{"formula": "CsSbS2", "sg": "P21/c", "case": "at the r2SCAN+rVV10 geometry", "xc": "G0W0@r2SCAN", "computed least direct gap [eV]": 3.31}
{"formula": "K4Si23", "sg": "Pm-3n", "xc": "PBEsol", "longitudinal speed of sound [km/s]": 7.78, "transverse speed of sound [km/s]": 4.66, "Debye temperature [K]": 565, "measured": "Debye temperature 577 K (type-I clathrate)"}
{"formula": "AlO(OH)", "sg": "Pmn21", "xc": "B3LYP", "volume [Å³ per atom]": 7, "measured": "volume 7.05 Å³/atom (diffraction)"}
{"formula": "Li2GeO3", "sg": "Cmc21", "xc": "PBE0", "elastic constant C33 [GPa]": 138, "elastic constant C44 [GPa]": 57.2, "elastic constant C66 [GPa]": 38.5}